Computed values

Formula & Symmetry & Case & experiment & Method & Result \\
\hline
Ru$_{2}$CoIrSi$_{8}$ & R3m & at 12 GPa & - & DFT-PBEsol & volume 14 Å³/atom \\
AuCs & Pm$\bar{3}$m & - & volume 38.60 Å³/atom (293 K, diffraction) & DFT-PBEsol & volume 36 Å³/atom \\
MnP-type FeP & Pnma & - & - & DFT-PBEsol & net magnetic moment 0.0 μB/atom \\
TaNbVN$_{3}$ & P$\bar{6}$m2 & P$\bar{6}$m2 site ordering, fraction of unlike pairs = 0% & - & PET-MAD-S 1.6 (machine-learned potential) & volume 10 Å³/atom \\